First-principles data

At the DFT (PBE) level, Na2PbZnBr6 [P4/mmm] (at 1.5 GPa) shows a calculated band gap Eg of 0.34 eV.
According to HSE06@PBE, tetragonal NaGaSe2 [I4/mcm] has a calculated band gap Eg of 2.44 eV.
At the DFT (PBEsol) level, ScAl2N3 [Cm] shows a calculated band gap Eg of 3.39 eV.
At the HSE06@PBE level, orthorhombic Cd2ZnTe3 [Imm2] shows a calculated band gap Eg of 1.63 eV.
According to DFT (PBE), rhombohedral YSc2In2N5 [R3m] (+2.4% biaxial strain in (0001), no Poisson relaxation) has a calculated band gap Eg of 0.82 eV.
According to hybrid DFT (HSE06), orthorhombic neodymium oxychloride (NdOCl) [Cmme] (constrained to the NdOBr lattice) has a calculated band gap Eg of 4.75 eV. Experiment gives NdOCl (P4/nmm) a band gap of 4.57 eV (nanostructure).
At the HSE06+D3(BJ) level, zinc blende magnesium selenide shows a calculated band gap Eg of 3.65 eV. Experiment gives it a band gap of 4.0 eV (zincblende).
According to DFT (PBE), tetragonal SrPbHf2O6 [P4/mmm] has a calculated band gap Eg of 3.25 eV.
According to WC, Cd3ZnSe4 [P3m1] has a calculated band gap Eg of 0.52 eV.
According to GW (G0W0@PBEsol), 4H-SiC [P63mc] (+1.5% biaxial strain in the (0001) plane) has a calculated band gap Eg of 3.01 eV. In experiments on unstrained SiC (4H, P63mc), the band gap is 3.28 eV (300 K).
According to HSE06@PBE, orthorhombic Mg6SeTe5 [Cmmm] ((001) in-plane biaxial strain of +0.8%) has a calculated band gap Eg of 1.17 eV.
According to optB88-vdW, tetragonal Pb2SnHfO6 [P4/mmm] (constrained to the Pb2SnTiO6 lattice) has a calculated band gap Eg of 2.65 eV.
At the r2SCAN+D3(BJ) level, H4CaMgO4 [C2/m] shows a calculated band gap Eg of 4.87 eV.
According to HSE06@PBE, orthorhombic calcium orthostannate (Ca2SnO4) [Pbam] has a calculated band gap Eg of 4.46 eV. In experiments on it, the band gap is 5.05 eV.
At the HSE06@PBE level, trigonal Hf3ZrS4Se4 [P3m1] ((0001) in-plane biaxial strain of +0.8%) shows a calculated band gap Eg of 1.45 eV.
At the MS2 level, a two-dimensional crystal of TaMoSeTe3 (+2% in-plane uniaxial strain perpendicular to the shortest lattice vector) shows a calculated band gap Eg of 0.00 eV.
At the RPBE level, orthorhombic silica (SiO2) [Pccn] ((100) in-plane biaxial strain of +1.6%) shows a calculated band gap Eg of 5.72 eV. Measurements on unstrained SiO2 (amorphous, fused silica) find a band gap of 9.0 eV (298 K).
At the hybrid DFT (HSE06) level, trigonal PbMg2SSe2 [P-3m1] shows a calculated band gap Eg of 1.62 eV.
At the PBE0 level, tetragonal Sc2TaVO8 [I-4] shows a calculated band gap Eg of 4.78 eV.
At the GW (G0W0@PBE) level, hexagonal lithium niobite (LiNbO2) [P63/mmc] ((0001) in-plane biaxial strain of +0.5%) (remark: doubtful: the step to a band edge, which was taken from another method's bands, may not hold here) shows a calculated band gap Eg of 2.36 eV.
According to HSE06@PBE, rhombohedral CdZnS2 [R3m] (-2.4% [0001] uniaxial strain) has a calculated band gap Eg of 2.39 eV.
According to GFN1-xTB (tight binding), orthorhombic InB7N8 [Amm2] (under an applied pressure of 4 GPa) has a calculated band gap Eg of 0.48 eV.
According to DFT (PBEsol), tetragonal CdZnO2 [P-4m2] (-0.75% [100] uniaxial strain) has a calculated band gap Eg of 0.00 eV.
According to rSCAN, orthorhombic Zr3HfO8 [Pmm2] (+1% [001] uniaxial strain) has a calculated band gap Eg of 4.71 eV.
According to DFT (LDA), monoclinic NbVGa6 [C2/m] (+6.75% [100]/[010] shear strain) has a calculated band gap Eg of 0.00 eV.
According to DFT (r2SCAN), hexagonal Mn2SSe [P-6m2] (under an applied pressure of 4 GPa) (remark: doubtful: it relaxed to a cell whose proportions differ from the given one's by over 8%) has a calculated band gap Eg of 0.00 eV.
At the PBEsol+SOC level, wurtzite magnesium telluride shows a calculated band gap Eg of 2.12 eV. In the lab, it shows a band gap of 3.49 eV (β, wurtzite, direct).
According to DFT (PBEsol), hexagonal gallium arsenide (GaAs) [P63/mmc] (under an applied pressure of 4 GPa) has a calculated band gap Eg of 0.00 eV. In experiments on GaAs (zincblende, F-43m) at ambient pressure, the band gap is 1.43 eV.
At the DFT (PBEsol) level, InAlSb2 [R3m] (+1.5% biaxial strain in the (0001) plane) shows a calculated band gap Eg of 0.33 eV.
At the DFT (PBE) level, a two-dimensional crystal of In6TeS5 (uniaxial Δa/a0 = -0.75%, with a the shortest lattice vector) shows a calculated band gap Eg of 1.96 eV.
At the DFT (PBEsol) level, hexagonal lithium nitride (Li3N) [P6/mmm] shows a calculated band gap Eg of 1.08 eV. Experimentally, Li3N (P6/mmm) has a band gap of 2.2 eV (300 K).
At the DFT (PBE) level, tetragonal WMoIrO9 [P4mm] (under an applied pressure of 3 GPa) shows a calculated band gap Eg of 0.00 eV.